When C6Al2Cl10N2S4 (space group P-1) (uniaxial [001] strain of +2%, laterally clamped) is calculated with DD-r2SCANH, the calculated minimum direct band gap is 2.576 eV. We ran HSE06 hybrid DFT on ordered AlAs0.8Sb0.2 (space group Imm2) (under biaxial strain of +3.6% in the (001) plane) and found that its calculated minimum direct band gap is 1.646 eV, its E_strained − E_unstrained is 20.44 meV atom⁻¹ and its mean in-plane stress σ_∥ (positive = tensile) is 3.639 GPa. When barium zirconium oxide (space group I4/mcm) (sheared by +4.5% between the [100] and [001] axes) is calculated with HSE06 hybrid DFT, the calculated minimum direct band gap is 4.693 eV and the median of the optical transition energies is 9.867 eV. In experiments on unstrained BaZrO3 (cubic perovskite, Pm-3m), the smallest direct gap is 5.3 eV (Γ-Γ). We ran HSE06 hybrid DFT on Tl2Pd3Se4 (space group Fmmm) and found that its calculated minimum direct band gap is 0.559 eV. We ran DFT (PBEsol) on BaSiCl6 (space group Fm-3m) and found that its calculated minimum direct band gap is 2.941 eV. When Cu2GaAlSe4 (space group Aem2) (under biaxial strain of +3.6% in the (001) plane) is calculated with AM05+U (remark: doubtful: the gap is so narrow that the bands may be crossed or inverted), the calculated minimum direct band gap is 0.137 eV. When ZnH12TeO9 (space group R3) (at 3 GPa) is calculated with HSE06 hybrid DFT, the calculated minimum direct band gap is 5.916 eV. When ScAl2BN4 (space group P2/m) is calculated with WC, the calculated minimum direct band gap is 1.653 eV. We ran HSE06 hybrid DFT on NaCaSb (space group F-43m) and found that its calculated minimum direct band gap is 2.455 eV and its median of the optical transition energies is 4.351 eV. We ran DFT-LDA on ordered Sn0.2Ge0.8Te (space group Cm) (under uniaxial strain of -2% in the [100] direction) and found that its calculated minimum direct band gap is 0.511 eV. We ran N12 on zinc selenogallate (space group Fd-3m) (under uniaxial strain of -1.5% in the [110] direction) and found that its calculated minimum direct band gap is 0.574 eV. In experiments on unstrained ZnGa2Se4 (defective stannite, I-42m), the band gap is 2.32 eV (single crystal, 298 K, optical absorption). When C10H16N4O4 (space group P21/c) is calculated with DSH, the calculated minimum direct band gap is 7.136 eV.